{"compound": "Mg3ZnO4", "space_group": "Cmmm", "system": "neutral Zn antisite on the Mg site (site 2 of 2), 32-atom cell", "method": "HSE06@PBE", "computed widest band gap in the vicinity of the Fermi level [eV]": 5.077, "computed electronic gap between occupied and empty levels [eV]": 5.077}
{"compound": "PtCu5", "space_group": "C2/m", "system": "(100) surface plane, 5.2 Å film", "method": "AM05", "DOS near EF (about ±0.2 eV) [states/eV per atom]": 0.393}
{"compound": "SiGe", "space_group": "C2/c", "system": "(001) surface, 4.8 Å film, hydrogen-capped", "method": "PBEsol", "ionization energy [eV]": 4.85}
{"compound": "WMoSe2Te2", "space_group": "P-6m2", "system": "under -0.75% of biaxial strain in the (0001) plane (on the ordered crystal's own axes)", "method": "rev-vdW-DF2", "lattice constant a [angstrom]": 3.362, "lattice parameter c [angstrom]": 13.66}
{"compound": "A-type yttrium oxide", "space_group": "P-3m1", "system": "(0001) surface plane, 5.8 Å film", "method": "r2SCAN", "avg. NN distance rNN [angstrom]": 2.277, "z_max − z_min of the slab's atomic positions [angstrom]": 4.198, "minimum nearest-neighbour distance [angstrom]": 2.205}
{"compound": "strontium nitride fluoride", "system": "(11-20)-oriented slab, about 8 Å thick ({110} on the underlying cubic axes)", "method": "PBEsol", "computed electronic band gap [eV]": 0.60}
{"compound": "zirconium titanate", "space_group": "Pmma", "system": "(100) surface plane, 5.8 Å film", "method": "HSE06", "conduction band minimum below the vacuum level [eV]": 3.65}
{"compound": "BiSb3S2Te4", "space_group": "Cm", "system": "(010) surface plane, 4.2 Å film", "method": "PBE", "E_surf [J m⁻²]": 0.12}
{"compound": "SnSiGe2", "space_group": "R3m", "system": "Bi substituting for Sn, 25% Bi", "method": "SCAN", "computed electronic gap between occupied and empty levels [eV]": 0.000}
{"compound": "CdZnO2", "space_group": "P3m1", "system": "under -2.4% of biaxial strain in the (0001) plane (on the ordered crystal's own axes)", "method": "PBE", "computed electronic gap between occupied and empty levels [eV]": 0.016}
{"compound": "Sc3Al2InN6", "space_group": "Cm", "method": "optB86b-vdW", "remark": "doubtful: it includes the strain energy of another functional's geometry", "formation energy per atom [eV/atom]": -1.41}
{"compound": "rhombohedral antimony", "space_group": "R-3m", "system": "(11-20) surface plane, 8.8 Å film", "method": "LDA", "remark": "doubtful: it includes the strain energy of another functional's geometry", "E_surf [J m⁻²]": 0.51}
{"compound": "ZrPtS2Se2", "space_group": "P3m1", "system": "Cl substituting for S (next to 3 Zr), 1 in 8", "method": "rev-vdW-DF2", "DOS near EF (about ±0.4 eV) [states/eV per atom]": 0.210}
{"compound": "RuCoAl2", "space_group": "R-3m", "system": "Pd substituting for Co, 1 in 8", "method": "r2SCAN", "lattice constant a [angstrom]": 4.132, "lattice parameter c [angstrom]": 20.27, "average nearest-neighbor distance at the 14-coordinate dopant site [angstrom]": 2.722, "ΔV/V (per-atom volumes) [%]": 1.201}
{"compound": "Sc2TiSiO7", "space_group": "Cm", "system": "(010) surface plane, 8.7 Å film", "method": "PBEsol", "E_surf [J m⁻²]": 1.26}
{"compound": "BiSb3Se2Te4", "system": "atomically thin sheet", "method": "PBEsol", "conduction band minimum below the vacuum level [eV]": 4.41}
{"compound": "cubic barium zirconate", "method": "PET-OMAD-S (machine-learned potential)", "Hill-averaged shear modulus GH [GPa]": 92.62, "Hill-averaged Young's modulus [GPa]": 231.1, "elastic constant C11 [GPa]": 304.1, "elastic constant C12 [GPa]": 77.07, "elastic constant C44 [GPa]": 80.83, "Poisson's ratio (Hill)": 0.248, "experiment": "shear modulus = 103 GPa (cubic perovskite), Young's modulus = 240.5 GPa (polycrystal, 96% dense, 298 K), Poisson's ratio = 0.31"}
{"compound": "TaW", "system": "(010)-oriented slab, about 9 Å thick ({110} on the underlying cubic axes), with Mo for the outermost Ta", "method": "PBEsol", "computed electronic band gap [eV]": 0.00}
{"compound": "Zr2GeSiO8", "space_group": "I-4", "system": "neutral Si-on-Zr antisite (site 2 of 2), 24-atom cell, from the pure elements", "method": "WC", "remark": "doubtful: it includes the strain energy of another functional's geometry", "formation enthalpy [eV]": 5.79}
{"compound": "alpha-magnesium chloride", "space_group": "R-3m", "system": "atomically thin sheet, 2 layers", "method": "HSE06", "conduction band minimum below the vacuum level [eV]": 1.77}
{"compound": "CdHg2S3", "space_group": "P3m1", "system": "(11-20) surface plane, 6.2 Å film", "method": "PBEsol", "E_surf [J m⁻²]": 0.33}
{"compound": "rubidium hexafluoroarsenate", "space_group": "R-3", "system": "(11-20) surface plane, 3.8 Å film", "method": "PBEsol+D3(BJ)", "remark": "doubtful: it includes the strain energy of another functional's geometry", "E_surf [J m⁻²]": 0.18}
{"compound": "HfZrTiN3", "space_group": "P3m1", "system": "neutral N vacancy (next to 3 Hf and 3 Ti), 24-atom cell, from the pure elements", "method": "PET-OMAD-S (machine-learned potential)", "formation enthalpy [eV]": 3.15}
{"compound": "orthorhombic tungsten ditelluride", "method": "PBE", "DOS near EF (about ±0.4 eV) [states/eV per atom]": 0.293}
{"compound": "scandium monoselenide", "system": "(001)-oriented slab, about 8 Å thick, with Pb for the outermost Sc", "method": "r2SCAN", "computed electronic band gap [eV]": 0.00}
{"compound": "quartz (silica)", "space_group": "P3221", "system": "(0001) surface plane, 9.1 Å film", "method": "r2SCAN+D4", "remark": "doubtful: it includes the strain energy of another functional's geometry", "E_surf [J m⁻²]": 2.66, "experiment": "SiO2 (quartz, P3121): mean surface energy = 0.78 J/m² (powder)"}
{"compound": "chalcopyrite AgInSe2", "space_group": "I-42d", "method": "r2SCAN", "lattice constant a [angstrom]": 6.155, "lattice parameter c [angstrom]": 11.86, "experiment": "a = 6.102, c = 11.69 Å (chalcopyrite, 298 K)"}
{"compound": "Ta3NbO10", "space_group": "Pmm2", "system": "W substituting for Ta (7-fold site), 1 in 6", "method": "PBE", "lattice constant a [angstrom]": 3.850, "cell length b [angstrom]": 7.452, "lattice parameter c [angstrom]": 6.226, "average nearest-neighbor distance at the 7-coordinate dopant site [angstrom]": 2.126, "ΔV/V (per-atom volumes) [%]": 0.076}
{"compound": "Si3CGe2", "space_group": "Imm2", "system": "(100) surface, 5.4 Å film", "method": "PBEsol", "vacuum work function [eV]": 4.98}
{"compound": "tantalum disulfide", "space_group": "R-3m", "system": "atomically thin sheet, 1 layer", "method": "rev-vdW-DF2", "formation energy per atom [eV/atom]": -1.18}
{"compound": "ZrSn2S6", "space_group": "C2/m", "system": "atomically thin sheet, 2 layers", "method": "HSE06@PBE", "conduction band minimum below the vacuum level [eV]": 5.36}
{"compound": "Si2CGe", "space_group": "P3m1", "system": "neutral H in an interstitial position, 36-atom cell", "method": "PBEsol", "DOS near EF (about ±0.4 eV) [states/eV per atom]": 0.191}